First-principles data

Formula; Space group; System; Theory; V/N [Å³/atom]; lab value
ordered HfSb0.5As0.25P0.25; P-3m1; -; r2SCAN; 21.1; -
ordered Al0.5Ga1.5Si2O7; P1; -; SevenNet-0 (machine-learned potential); 11.3; -
BaZrSe3; I4/mcm; -; HSE06; 28.2; -
ordered Cd0.25Hg0.5Zn0.25S; P3m1; -; PBEsol; 23.7; -
Sr2CdSeO6; Fm-3m; -; SevenNet-0 (machine-learned potential); 13.2; -
Mn3Co2Ni7; Pmmm; at 8 GPa; PBEsol; 10.3; -
Au2CdSiS4; Pmn2_1; -; r2SCAN; 22.7; -
Ca2RhO4; I4/mmm; -; MACE-MPA-0 (machine-learned potential); 12.9; -
Ag5Pd3; P2/m; -; N12; 16.1; -
KInS2; C2; -; PBEsol; 34.0; KInS2 (C2/c): volume 27.91 Å³/atom (diffraction)
FeSi-type CoGe; -; -3.6% biaxial strain in the (001) plane; r2SCAN; 11.6; -
MgCuP; P4/nmm; -; r2SCAN; 15.0; -
Zr4Ti4Ag3Au; I4mm; -; rVV10; 19.5; -
Hf2O; P4_2/mnm; -; PET-MAD-S 1.6 (machine-learned potential); 15.4; -
CuTlO2; P-4m2; -; PBEsol; 14.2; -
Ca2Ni3; P-3m1; -; SevenNet-l3i5 (machine-learned potential); 22.7; -